Calculated properties

We ran DFT-LDA on Cd3MgZn2O6 (space group No. 157) and found that its computed band gap is 0.29 eV.
We ran r2SCAN meta-GGA on a tantalum-for-vanadium substitution in ZrVC2 (space group No. 166) (1 out of 7) and found that its unit-cell edge length a is 3.156 Å, its unit cell dimension c is 15.44 Å, its doped-site bond distance d_avg, averaged over the 6 nearest neighbours is 2.197 Å and its relative change in volume per atom is 1.723 %.
We ran DFT (PBE) on B3PN2 (space group No. 36) and found that its mean high-frequency relative permittivity is 6.696 and its direction-averaged n(0) is 2.588.
We ran HSE06@PBE on an atomically thin sheet of Ga2TeSe (space group No. 156) (4 monolayers) and found that its computed minimum direct band gap is 0.986 eV. In experiments on GaTe0.5Se0.5 (alloy, monoclinic, C2/m), the band gap is 1.8 eV (nanostructure, photoluminescence).
When a chlorine-for-selenium substitution (next to 1 Hf and 2 Ta) in a sheet of HfTaSe4 (in-plane strain ε_xx = ε_yy = -3%, 4.17% Cl) is calculated with r2SCAN meta-GGA, the WF is 5.13 eV.
When a sheet of MgPb3I8 (space group P2/m) (2 layers) is calculated with PBEsol+D3, the cleavage energy E_cl is 0.25 J/m².
When the (0001) 4H-Ge surface (H-terminated 19.7 Å slab) is calculated with DFT (PBEsol), the IP is 4.23 eV.
We ran HSE06@PBE on the (11-20) K2ClI surface (space group No. 166) (9.1 Å thick film) and found that its computed minimum direct band gap is 4.699 eV.
We ran DFT (PBEsol) on the (110) rock-salt CsI surface (5.4 Å thick film) and found that its IP is 5.40 eV. When CsI (Pm-3m) is measured, the ionisation energy is 6.4 eV (photoemission threshold).
When an atomically thin sheet of Sb3GaSe4Te2 (space group No. 8) (2 monolayers) is calculated with DFT-LDA (remark: doubtful), the CBM depth below vacuum is 4.85 eV.
We ran DFT-LDA on the (11-20) Mg2PCl surface (space group No. 187) (9.0 Å thick film) and found that its CBM depth below vacuum is 3.70 eV.
When Ti2CN (space group No. 166) is calculated with vdW-DF-cx, the N(E) within ~0.4 eV of E_F is 0.336 states/eV per atom.
When TiMoSe4 (space group P-6m2) is calculated with DFT-LDA, the N(E) within ~0.4 eV of E_F is 0.309 states/eV per atom.
When the (111) Pd surface (space group No. 225) (6.7 Å thick film) is calculated with EAM (force field), the surface energy is 1.22 J/m². As measured, Pd (fcc, Fm-3m) has a mean surface energy of 2.1 J/m².
We ran DFT (PBE) on the (11-20) surface of LiBiO3 (space group R-3c) (10.9 Å film) and found that its nearest-neighbor distance averaged over all atoms is 1.972 Å, its z_max − z_min of the slab's atomic positions is 10.33 Å and its minimum nearest-neighbour distance is 1.883 Å.
We ran WC on Mo3Al3SiGe2 (space group No. 5) (remark: doubtful: it includes the strain energy of another functional's geometry) and found that its formation energy referenced to the P3212 phases of MoAlGe and MoAlSi is 2.557 meV per atom.
We ran r2SCAN meta-GGA on a neutral vacancy on the carbon sublattice in Na2PtC2 (space group No. 164) (30-site supercell) and found that its cell spin magnetic moment is 2 Bohr magnetons and its largest single-site spin moment (m_max) is 0.674 Bohr magnetons.
When the (010) TiGeSi surface (space group No. 43) (4.3 Å thick film) is calculated with rev-vdW-DF2, the N(E) within ~0.2 eV of E_F is 0.755 states/eV per atom.
When the (010) SnSi3CGe3 surface (space group No. 8) (7.6 Å thick film) is calculated with HSE06 hybrid DFT (remark: doubtful), the WF is 3.75 eV.
We ran DFT (PBE) on a lanthanum-for-strontium substitution in SrTiO3 (space group No. 123) (+1% biaxial strain in the (001) plane, 1/6 doping) and found that its substitution energy is -1.01 eV.
When Si substituting for In in CdIn2O4 (space group I41/amd) (1 in 8) is calculated with DFT (PBE) (remark: doubtful), the substitution energy is -1.79 eV.
When the (001) orthorhombic WP surface (12.5 Å thick film) is calculated with DFT (PBEsol), the surface energy is 2.46 J/m².
When Cu2WS2Se2 (space group No. 42) is calculated with PBE+D3(BJ) (remark: doubtful), the average electron effective mass is 1.14 mₑ.
We ran r2SCAN+D3(BJ) on a chlorine-for-selenium substitution in MoSSe (space group No. 187) (1 out of 8) and found that its unit-cell edge length a is 3.219 Å, its unit cell dimension c is 12.63 Å, its doped-site bond distance d_avg, averaged over the 3 nearest neighbours is 2.485 Å and its relative change in volume per atom is -1.262 %.
When the (0001) WRu3 surface (space group No. 194) (6.5 Å thick film) is calculated with DFT (PBEsol), the surface energy is 2.93 J/m².
We ran DFT (PBE) on a sheet of SbVTe2Se2 and found that its total magnetic moment per atom is 0.19 μB per atom.
We ran DFT (PBEsol) on a neutral vacancy on the germanium sublattice (site 1 of 2) in SnGeSi3 (space group No. 160) (30-site supercell) and found that its N(E) within ~0.4 eV of E_F is 0.216 states/eV per atom.
When the (11-20) In2PAs surface (space group No. 160) (8.5 Å thick film) is calculated with PBE+D3(BJ), the computed band gap is 1.23 eV.
We ran HSE06+D3(BJ) on In3AlAs4 (space group No. 8) and found that its computed band gap is 0.59 eV.
When the (11-20) Ge3SSeTe surface (space group No. 156) (4.0 Å thick film) is calculated with r2SCAN meta-GGA, the CBM depth below vacuum is 3.84 eV.
We ran r2SCAN meta-GGA on Ga2AlAs3 (space group No. 1) and found that its computed widest band gap in the vicinity of the Fermi level is 1.128 eV and its computed occupied-unoccupied gap is 1.128 eV.
When the (010) surface of WMo3 (space group Immm) (8.9 Å film) is calculated with DFT-LDA, the WF is 4.94 eV.